HSE06 hybrid DFT predicts that monoclinic CaPZn (C2/m) has a calculated bandgap of 1.25 eV.
r2SCAN0 gives chalcopyrite silver selenogallate a calculated bandgap of 2.30 eV. Measurements on AgGaSe2 (I-42d) find a band gap of 1.79 eV (single crystal, 80 K, optical absorption edge).
rVV10 gives hexagonal AuGaSSe (P6₃mc) (using the InGaSSe cell parameters) a calculated bandgap of 0.00 eV.
HSE06 hybrid DFT predicts that kesterite Ag₂S₄SiZn has a calculated bandgap of 2.78 eV. In the lab, Ag2S4SiZn (Pc) shows an optical gap of 3.28 eV (at an unstated temperature, by diffuse reflectance spectroscopy).
HSE06 hybrid DFT predicts that trigonal Ge₂Se₅Sn₄Te (P3m1) has a calculated bandgap of 0.52 eV.
HSE06 hybrid DFT predicts that ThCr2Si2-type As₂BaRh₂ (I4/mmm) has a calculated bandgap of 0.00 eV.
mBEEF predicts that tetragonal Ag₅Hf (P4/mmm) (+2% biaxial (001) strain at constant perpendicular cell length) has a calculated bandgap of 0.00 eV.
mBEEF gives orthorhombic C₄Si₃Ti (Amm2) (biaxially strained by -1% in the (001) plane) a calculated bandgap of 1.78 eV.
WC gives tetragonal NiPdSi₄ (P4/mmm) a calculated bandgap of 0.00 eV.
DFT (PBEsol) gives tetragonal Co₂NbSi₂ (I4/mmm) (using the Co₂HfSi₂ cell parameters) a calculated bandgap of 0.00 eV.
vdW-DF-cx gives triclinic Cu₂Ga₂Hg₂S₅Te (P1) (using the Cu₂Hg₂In₂TeS₅ cell parameters) a calculated bandgap of 0.00 eV.
HSE06 hybrid DFT predicts that ScIn2N3 (P-3m1) (-1.5% biaxial strain in the (0001) plane) has a calculated bandgap of 2.29 eV.
optB86b-vdW predicts that orthorhombic Ni₂PtRu₃W₂ (Fmmm) has a calculated bandgap of 0.00 eV.
HSE06 hybrid DFT predicts that rhombohedral BiFeO3 (R3c) (+1% biaxial strain in the (10-10) plane) has a calculated bandgap of 3.56 eV.
HISS predicts that orthorhombic Ni₂Re (Cmcm) has a calculated bandgap of 0.00 eV.
HSE06 hybrid DFT gives tetragonal Cu₄HfSc (P4/mmm) (using the ScHfAu₄ cell parameters) a calculated bandgap of 0.00 eV.
DFT (PBEsol) predicts that Ni3Ga2In (P4/mmm) has a calculated bandgap of 0.00 eV.
B3LYP predicts that In2AlSb3 (Imm2) has a calculated bandgap of 1.03 eV.
HSE06 hybrid DFT gives tetragonal PdPtRh₂ (I-4m2) a calculated bandgap of 0.00 eV.
r2SCAN+rVV10 gives YZn3Co2 (Cmmm) a calculated bandgap of 0.00 eV.
DD-RSH-CAM predicts that monoclinic H₂Rb₂Te (C2/c) (remark: doubtful: the step to a band edge, which was taken from another method's bands, may not hold here) has a calculated bandgap of 4.96 eV.
r2SCAN+rVV10 predicts that tetragonal CrTa₂V₂W (P4mm) has a calculated bandgap of 0.00 eV.
DFT (PBEsol) gives triclinic disodium diselenide (P-1) a calculated bandgap of 0.91 eV.
HSE06+D3(BJ) predicts that monoclinic MoO₄S₄W₃ (Pm) (-2% uniaxial strain parallel to [100]) has a calculated bandgap of 1.41 eV.